crystal; space group; system; experiment; functional; mean atomic volume [A^3/atom]
Mo2TeSe3; C2/m; -; -; r2SCAN+D3(BJ); 21.8
AlVO4; F-43m; -; -; PET-OMAD-S (machine-learned potential); 21.1
MoHfFeAl; P4mm; -; -; r2SCAN; 15.9
barium hexafluoronickelate(IV) (BaNiF6); R-3m, no. 166; uniaxial strain ε = +2% along [1-100]; -; optB88-vdW; 13.8
SrIn2P2; R-3m, no. 166; -; SrIn2P2 (P63/mmc): volume 25.86 Å³/atom (90 K, diffraction); r2SCAN; 26.4
Hf2AlC; R-3m, no. 166; -; -; PBEsol; 16.3
2H-niobium disulfide; -; biaxial ε∥ = +2.4%, (0001) plane; -; rVV10; 20.4
Zr5Ni3; P4/mmm; -; -; PET-OMat-S (machine-learned potential); 18.0
Zr3Ga5; Pmmm; -; -; HSE06; 18.0
GaAl3As4; Pmm2; -; -; PBEsol; 22.8
HfScCo; Ima2, no. 46; -; -; r2SCAN; 18.0
SnPtO4; I4_1md, no. 109; -; -; r2SCAN+rVV10; 11.4